Simulation summary

With PBE0@PBE, we obtain for a neutral sulfur-on-selenium antisite in WSSe in R3m, No. 160 (36 atoms per supercell) a calculated widest band gap in the vicinity of the Fermi level of 1.925 eV and a calculated HOMO-LUMO gap of 1.925 eV. Experiment gives WSSe (R3m) an optical gap of 1.77 eV (film, 1 layer, 295 K, micro-photoluminescence peak).
Calculations on antimony on the selenium site in Al2SeS in P-6m2, No. 187 (doped at 1 in 8, biaxially strained by -2.25% in the (0001) plane) with PBEsol0 (remark: doubtful) yield a calculated widest band gap in the vicinity of the Fermi level of 0.418 eV, a cell spin magnetic moment of 0.000 μB and a max. atomic spin moment ms of 0.000 μB.
With revPBE, we obtain for nickel on the cobalt site in cobalt antimony sulfide (CoSbS) in P213, No. 198 (doped with 25% nickel) a calculated widest band gap in the vicinity of the Fermi level of 0.455 eV and a calculated HOMO-LUMO gap of 0.000 eV. In experiments on CoSbS (Pbca), the optical gap is 0.62 eV (roughly, below 200 K, by extrapolating the optical absorption edge, on a single crystal).
Calculations on a neutral bismuth-on-antimony antisite in a sheet of SnBiSbTe4 (28 atoms per supercell) with r2SCAN meta-GGA yield a calculated widest band gap in the vicinity of the Fermi level of 0.964 eV and a calculated HOMO-LUMO gap of 0.964 eV.
Calculations on neutral interstitial yttrium in YLuTa2O8 in C2, No. 5 (24 atoms per supercell) with RPBE yield a calculated widest band gap in the vicinity of the Fermi level of 2.643 eV and a calculated HOMO-LUMO gap of 0.000 eV.
Calculations on a neutral Li interstitial in coesite (SiO2) in C2/c (24-atom cell) with DFT (PBE) yield a calculated widest band gap in the vicinity of the Fermi level of 5.082 eV and a calculated HOMO-LUMO gap of 0.000 eV. As measured, undoped SiO2 (quartz, P3121) has a band gap of 9.0 eV (approximate).
Calculations on a neutral Ge vacancy (site 1 of 2) in SnPbGe2Se4 in Pm (32-atom cell) with r²SCAN+rVV10 yield a calculated widest band gap in the vicinity of the Fermi level of 0.768 eV and a calculated HOMO-LUMO gap of 0.000 eV.
Calculations on a neutral nitrogen interstitial in manganese sulfide (MnS) in I-4m2, No. 119 (32 atoms per supercell) with HSE06 hybrid DFT (remark: doubtful) yield a calculated widest band gap in the vicinity of the Fermi level of 0.833 eV.
With B3LYP, we obtain for O substituting for Cl in rock-salt KCl in Fm-3m (1 in 16) (remark: doubtful) a calculated widest band gap in the vicinity of the Fermi level of 3.493 eV. In experiments on undoped KCl (Fm-3m), the band gap is 8.69 eV.
With DFT (PBEsol), we obtain for a neutral scandium-on-zinc antisite in InScZnO4 in R3m, No. 160 (28 atoms per supercell) a calculated widest band gap in the vicinity of the Fermi level of 2.076 eV and a calculated HOMO-LUMO gap of 0.000 eV.
With WC, we obtain for Sc2InAlN4 in I-4m2 a calculated widest band gap in the vicinity of the Fermi level of 1.365 eV and a calculated HOMO-LUMO gap of 1.365 eV.
With r2SCAN meta-GGA, we obtain for a neutral oxygen interstitial in CsFeS2 in Imm2, No. 44 (32 atoms per supercell) a calculated widest band gap in the vicinity of the Fermi level of 1.111 eV and a calculated HOMO-LUMO gap of 1.111 eV.